TiGa2Sn2 (Pmmn) by DFT (r2SCAN) => computed VBM–CBM gap 0.0 eV
cobalt monohydride (CoH) (P63/mmc) by DFT (r2SCAN) => computed VBM–CBM gap 0.0 eV
Pd2MnF6 (P42/mnm) by r2SCAN+U => computed VBM–CBM gap 1.5 eV
ScSbSe2 (P21/m) by r2SCAN+rVV10 => computed VBM–CBM gap 0.8 eV
rocksalt lead(II) selenide by r2SCAN+rVV10 => computed VBM–CBM gap 0.6 eV [experimental value: band gap 0.26 eV (halite, 298 K)]
NbV3O4 (P4mm) by hybrid DFT (HSE06) => computed VBM–CBM gap 1.1 eV
MoSiC2 (P63mc) by hybrid DFT (HSE06) => computed VBM–CBM gap 0.5 eV
Cu2OF2 (C2/c) by hybrid DFT (HSE06) => computed VBM–CBM gap 3.8 eV
Sr2MnO3 (Immm) by hybrid DFT (HSE06) => computed VBM–CBM gap 0.0 eV
MnBO3 (C2/c) by r2SCAN+U => computed VBM–CBM gap 0.6 eV
Cs5Ag5ZnAs4 (P2/m) by hybrid DFT (HSE06) => computed VBM–CBM gap 2.1 eV
PbTl5Si3 (I4/mmm) by DFT (r2SCAN) => computed VBM–CBM gap 0.0 eV
NiAgF3 (Pnma) by r2SCAN+U => computed VBM–CBM gap 2.4 eV
barium antimonate (BaSb2O6) (P-31m) by DFT (r2SCAN) => computed VBM–CBM gap 3.8 eV
zirconium titanate (ZrTiO4) (Cmmm) by DFT (r2SCAN) => computed VBM–CBM gap 2.5 eV [experimental value: ZrTiO4 (alloy, Pbcn): band gap 3.65 eV (diffuse reflectance at room temperature)]
BeAl2SiN4 (Pc) by GW (G0W0 from r2SCAN) => computed VBM–CBM gap 7.3 eV
GaSc2CuO6 (Ibca) by r2SCAN+U => computed VBM–CBM gap 1.1 eV
Mg2B5 (C2/m) by DFT (r2SCAN) => computed VBM–CBM gap 0.0 eV
MoYO4 (P-1) by DFT (r2SCAN) => computed VBM–CBM gap 1.0 eV
Mo5Si6O27 (P-1) by hybrid DFT (HSE06) => computed VBM–CBM gap 2.8 eV
Au2PtO5 (P21/m) by DFT (r2SCAN) => computed VBM–CBM gap 0.4 eV
TiAl4MgY2O12 (Pm) by hybrid DFT (HSE06) => computed VBM–CBM gap 4.4 eV
β-cristobalite AlPO4 (F-43m) by DD-r2SCANH => computed VBM–CBM gap 10.6 eV [experimental value: AlPO4 (phase not stated): optical gap 8.1 eV]
CuY3O5 (P21/m), ISPIN = 1 by DFT (r2SCAN) => computed VBM–CBM gap 2.7 eV
NbLi5O4 (P21/m) by DFT (r2SCAN) => computed VBM–CBM gap 1.3 eV
WIn2N2 (P-3m1) by DFT (r2SCAN) => computed VBM–CBM gap 0.0 eV
kesterite CZGS by hybrid DFT (HSE06) => computed VBM–CBM gap 1.9 eV [experimental value: band gap 2.11 eV (10 K, optical transmission)]
calcium metasilicate (CaSiO3) (P21/m) by DFT (r2SCAN) => computed VBM–CBM gap 5.5 eV
FeHf2ZrN5 (Cmcm) by DFT (r2SCAN) => computed VBM–CBM gap 0.0 eV
Cr2SrLi2Se5 (P-1) by DFT (r2SCAN) => computed VBM–CBM gap 1.1 eV
low-temperature Ru2Ge3 by hybrid DFT (HSE06) => computed VBM–CBM gap 0.9 eV [experimental value: band gap 0.52 eV (low-temperature, thermal gap)]
CrMgCuTe3 (C2/m) by r2SCAN+rVV10 (remark: without spin-orbit coupling) => computed VBM–CBM gap 0.1 eV